We ran vdW-DF on the (11-20) surface of K4PtPd in R-3m (5.4 Å film) and found that its ionization potential is 2.17 eV. Experimentally, SiO2 (amorphous) has an ionisation energy of 9.4 eV. We ran PBE+D3(BJ) on the (010) surface of silica (SiO<sub>2</sub>) in Cc (8.8 Å film) and found that its ionization potential is 6.62 eV. We ran rev-vdW-DF2 on BiSSeTl(100) surface in C2/m (7.5 Å film) and found that its ionization potential is 4.51 eV. When the (100) surface of Ge3Si in C2/m (6.5 Å film, hydrogen-capped) is calculated with vdW-DF, the ionization potential is 4.83 eV. We ran WC on a two-dimensional crystal of Br<sub>4</sub>CdMn and found that its ionization potential is 5.90 eV. When a two-dimensional crystal of titanium trisulfide (TiS<sub>3</sub>) is calculated with hybrid DFT (HSE06), the ionization potential is 5.83 eV. When β-silicon nitride(0001) surface (7.3 Å film) is calculated with DFT-LDA, the ionization potential is 6.07 eV. When a two-dimensional crystal of Janus SSeSn (1 layer) is calculated with r2SCAN+D3(BJ) (remark: doubtful), the ionization potential is 6.31 eV. When a two-dimensional crystal of GeHSi<sub>3</sub> is calculated with HSE06@PBE, the ionization potential is 4.74 eV. When C<sub>2</sub>Ge<sub>3</sub>Si<sub>3</sub>Sn<sub>2</sub>(010) surface in Cm (3.8 Å film) is calculated with DFT (r2SCAN), the ionization potential is 4.97 eV. When AsLiSe<sub>2</sub>(110) surface in C2/m (5.4 Å film) is calculated with DFT (r2SCAN), the ionization potential is 5.54 eV. We ran HSE06@PBE on ordered Ga<sub>0.5</sub>Al<sub>0.5</sub>Sb(010) surface in Cm (6.6 Å film) and found that its ionization potential is 5.04 eV. When ordered CaSe<sub>0.5</sub>Te<sub>0.5</sub>(11-20) surface in R3m (9.5 Å film) is calculated with HSE06@PBE, the ionization potential is 5.70 eV. Experiment gives AlN (P63mc) an ionisation energy of 9.5 eV (air-exposed epitaxial film, unchanged after sputter and anneal, synchrotron ARUPS). When the (10-10) surface of aluminum nitride (AlN) (13.6 Å film) is calculated with BLYP, the ionization potential is 5.25 eV. When the (100) surface of SnGeO4 in P-421m (4.7 Å film) is calculated with DFT-LDA, the ionization potential is 8.22 eV. As measured, the (110) surface of GaSb (F-43m) has an ionisation energy of 4.91 eV ((110) face). We ran r2SCAN+D4 on the (110) surface of zinc-blende GaSb in F-43m (4.4 Å film) and found that its ionization potential is 4.99 eV.